Simulation summary

When the (110) surface of rock-salt NbC in Fm-3m (12.6 Å film) is calculated with WC, the theoretical band-gap energy is 0.00 eV. In the lab, bulk NbC (NaCl type, Fm-3m) shows a band gap of 0 eV (a metal, no gap).
When Sr2SnTiO6 in P4mm, no. 99 is calculated with hybrid DFT (HSE06), the theoretical band-gap energy is 4.31 eV.
When MgZn3O4 in Cm is calculated with PBE0@PBE, the theoretical band-gap energy is 3.85 eV. When Mg0.25Zn0.75O (alloy, wurtzite, P63mc) is measured, the band gap is 3.8 eV (film, 300 K, optical absorption).
We ran DFT (PBE) on t-zirconium dioxide and found that its theoretical band-gap energy is 4.06 eV. Experiment gives it a band gap of 5.8 eV (tetragonal).
We ran DFT (PBEsol) on the MgHg3ZnTe5(100) surface in Imm2, no. 44 (film thickness 9.1 Å) and found that its theoretical band-gap energy is 0.99 eV.
When the Zr2CN(11-20) surface in R-3m, no. 166 (film thickness 4.9 Å) is calculated with DFT (PBE), the theoretical band-gap energy is 0.00 eV.
When AlInGa2Sb4 in P-42m, no. 111 is calculated with DFT (PBEsol) (remark: doubtful: the gap is so narrow that the bands may be crossed or inverted), the theoretical band-gap energy is 0.09 eV.
When the AlBN2(11-20) surface in R3m, no. 160 (film thickness 8.6 Å) is calculated with HSE06@PBE, the theoretical band-gap energy is 3.82 eV.
When Sc3Y2AlN6 in C2, no. 5 is calculated with hybrid DFT (HSE06), the theoretical band-gap energy is 1.49 eV.
When the Pb3S2Se(001) surface in Immm, no. 71 (film thickness 19.0 Å) is calculated with DFT (r2SCAN), the theoretical band-gap energy is 0.31 eV.
We ran DFT (PBEsol) on a (010)-oriented surface of HfZrO4 (HZO) in P2_1/m, no. 11 (film thickness 3.6 Å) and found that its theoretical band-gap energy is 3.69 eV.
When the Ga2AlAs3(100) surface in Imm2, no. 44 (film thickness 10.2 Å) is calculated with DFT (PBE), the theoretical band-gap energy is 0.85 eV.
We ran DFT (PBE) on the Rh3Co2Al5(100) surface in C2/m, no. 12 (film thickness 6.0 Å) and found that its theoretical band-gap energy is 0.00 eV.
When an atomically thin sheet of SnZnSe2 in R3m, no. 160 (layer number N = 1) is calculated with DFT (PBE), the theoretical band-gap energy is 1.33 eV.
When Sc3AlN4 in R-3m, no. 166 is calculated with DFT (PBE), the theoretical band-gap energy is 0.25 eV.
We ran DFT (PBE) on the TiGeSi(010) surface in C2/c, no. 15 (film thickness 12.5 Å) and found that its theoretical band-gap energy is 0.00 eV.
We ran PW91 on Au3Ag in C2/m, no. 12 and found that its theoretical band-gap energy is 0.00 eV.
We ran vdW-DF-cx on Si2GeC in P-4m2 and found that its theoretical band-gap energy is 0.00 eV.
When WVO4 in Pmn2_1, no. 31 is calculated with DFT (PBE), the theoretical band-gap energy is 0.00 eV.
When ScAlIn2O6 in R3, no. 146 is calculated with r²SCAN0, the theoretical band-gap energy is 5.50 eV.
We ran DFT (LDA) on the (111) surface of L12 MgAg3 in Pm-3m (9.4 Å film) and found that its theoretical band-gap energy is 0.00 eV.
When an atomically thin sheet of SnSSe in Cm, no. 8 (number of layers: 2) is calculated with PBE+D3(BJ), the theoretical band-gap energy is 0.83 eV. In the lab, SnSSe (alloy, P-3m1) shows a band gap of 1.59 eV (nanostructure, diffuse reflectance).
We ran revPBE on a sheet of ZrTiTe4 and found that its theoretical band-gap energy is 0.00 eV.
When ScIn2GaO6 in R3, no. 146 is calculated with GW (G0W0@PBEsol), the theoretical band-gap energy is 3.78 eV.